First-principles data

crystal	symmetry	case	theory	remark	result	expt.
PtPdSi2	Pmc21	(010) surface, 12.2 Å film	revPBE	doubtful: it includes the strain energy of another functional's geometry	γ$_{surf}$ 1.81 J/m^2	-
orthorhombic Sn$_{2}$SSe	Pmn2$_{1}$	(100) facet, 8.2 Å film	r2SCAN	-	electron affinity 4.05 eV	-
NaCl-type indium arsenide	-	-	LDA	-	density of states N(E) averaged over approximately E$_{F}$ ± 0.2 eV 0.605 states/eV per atom; average Fermi velocity 8.257 10⁵ m/s	-
ZnTe (zinc telluride)	-	-	PBEsol	-	average volume per atom 27.9 Å^3/atom	volume = 28.22 Å³/atom (diffraction)
hexagonal Nb$_{2}$CP	P6$_{3}$/mmc	Zr$_\text{Nb}$ defect, 1 in 16	PBEsol	-	unit-cell edge length a 3.273 angstrom; c 11.56 angstrom; mean distance between the dopant and its 3 nearest neighbours 2.264 angstrom; change in average atomic volume 0.797 %	-
rhombohedral CdZnSi$_{2}$O$_{6}$	R3	Si$_\text{i}^{×}$ defect, 40-atom cell	PBEsol	-	largest displacement magnitude among host-lattice atoms 0.529 angstrom	-
monoclinic GeSi$_{5}$N$_{8}$	Pm	-	HSE06@PBE	-	calculated largest energy gap near the Fermi level 5.612 eV; calculated energy gap between occupied and unoccupied states 5.612 eV	-
monoclinic HfMoAs$_{4}$	Cm	-	PET-OMAD-S (machine-learned potential)	-	lowest ω$_{opt}$(Γ) (< 0 if imaginary) 115.2 cm^-1	-
monoclinic InAlO$_{3}$	Cm	-	PBE	-	calculated largest energy gap near the Fermi level 2.101 eV; calculated energy gap between occupied and unoccupied states 2.101 eV	-
tetragonal Cd$_{3}$Hg$_{2}$Te$_{5}$	I$\bar{4}$m2	(100) facet, 6.9 Å film	PBE+D4	doubtful: it includes the strain energy of another functional's geometry	γ$_{surf}$ 0.34 J/m^2	-
hexagonal Ru$_{3}$Ga	P6$_{3}$/mmc	Ru$_\text{Ga}^{×}$ defect, 24-atom cell, Ga-rich	PBEsol	-	E$_{f}$ -0.55 eV	-
monoclinic BiSbTe$_{3}$	P2$_{1}$/m	ultrathin sheet, 1 layer	HSE06@PBE	-	calculated electronic band gap 1.26 eV	-
M'-type yttrium tantalate	-	N$_\text{O}$ defect (4-fold site), 6.25% N	PBE	-	calculated largest energy gap near the Fermi level 2.616 eV; calculated energy gap between occupied and unoccupied states 0.826 eV	YTaO4 (P2/c): optical gap = 5.1 eV (at an unstated temperature, from absorption and luminescence, on a powder)
monoclinic Co$_{3}$Ni$_{2}$	C2/m	-	MEAM (force field)	-	G$_{VRH}$ 86.61 GPa; E$_{Hill}$ 227.1 GPa; Hill-averaged Poisson ratio 0.311; aggregate compressional wave velocity V$_{P}$ 5.975 km/s; polycrystalline transverse sound velocity 3.128 km/s; Debye temperature from elastic constants 467.9 K	-
hexagonal CaGa$_{2}$	P6$_{3}$/mmc	(10$\bar{1}$0) facet, 11.5 Å film	LDA	doubtful: the cells may differ in a second way, such as a distortion that only some of them made, so their differences needn't come from the stated change	E$_{vac}$ − E$_{F}$ 4.18 eV	-
InAlPSb	R3m	(11-20) surface, 8.5 Å film	HSE06@PBE	-	electron affinity 3.68 eV	-
trigonal InAlN$_{2}$	P3m1	(11$\bar{2}$0) facet, 8.3 Å film	HSE06@PBE	-	electron affinity 4.03 eV	-
Ag4Al3GaO8	R-3m	-	PBEsol	-	average volume per atom 11.2 Å^3/atom	-
β-brass (CuZn)	-	(110) facet, 12.4 Å film	LDA	doubtful: it includes the strain energy of another functional's geometry	γ$_{surf}$ 1.54 J/m^2	-
monoclinic Ge$_{3}$Sn$_{3}$N$_{8}$	C2	-	PBEsol	-	E$_{f}$ 0.09 eV per atom	-
cubic palladium diselenide	-	(010) facet, 6.3 Å film	r2SCAN	-	electron affinity 5.24 eV	PdSe2 (Pbca): electron affinity = 4.35 eV (nanostructure, 10.5 nm thick nanosheet)
BaAg2HfO4	C2/m	(010) surface, 6.8 Å film	PBEsol	-	electron affinity 2.64 eV	-
MoS$_{2}$ (molybdenum disulphide)	-	V$_\text{Mo}^{×}$ defect in a sheet, under -2.4% of biaxial strain in its plane, 36-atom cell	HSE06	-	electron affinity 5.35 eV	-
trigonal Ni$_{2}$SbPS$_{6}$	P31m	ultrathin sheet, 2 layers	LDA	doubtful	E$_{vac}$ − E$_{F}$ 5.39 eV	-
trigonal MgZnO$_{2}$	P3m1	V$_\text{Zn}^{×}$ defect (site 3 of 3), 48-atom cell	r2SCAN	-	average outward relaxation of the first-neighbor shell around the defect 0.108 angstrom; largest displacement magnitude among host-lattice atoms 0.135 angstrom	-
InAl2AsBi2	Cm	(010) surface, 8.9 Å film	PBE	-	electron affinity 3.73 eV	-
cubic CsRbSnI$_{6}$	F$\bar{4}$3m	-	PBEsol	-	highest Gamma-point phonon wavenumber of the calculated cell 159.7 cm^-1	-
Pb$_{2}$Sn$_{2}$SeS$_{5}$	-	ultrathin sheet	PBE	doubtful: so small a gap may close between the k-points	calculated electronic band gap 0.06 eV	-
half-Heusler NiMnSb	F-43m	Zn substituting for Ni, 1 in 8	PBE	-	unit-cell edge length a 5.970 angstrom; mean distance between the dopant and its 8 nearest neighbours 2.688 angstrom; change in average atomic volume 3.127 %	-
BaSiN2	Cmce	(001) surface, 11.5 Å film	HSE06@PBE	-	electron affinity 1.01 eV	-
tetragonal BaSrRhO$_{4}$	I4mm	-	LDA	-	calculated electronic band gap 0.00 eV	-
monoclinic RuPdGeSi	P2$_{1}$	-	r2SCAN	-	average volume per atom 14.0 Å^3/atom	-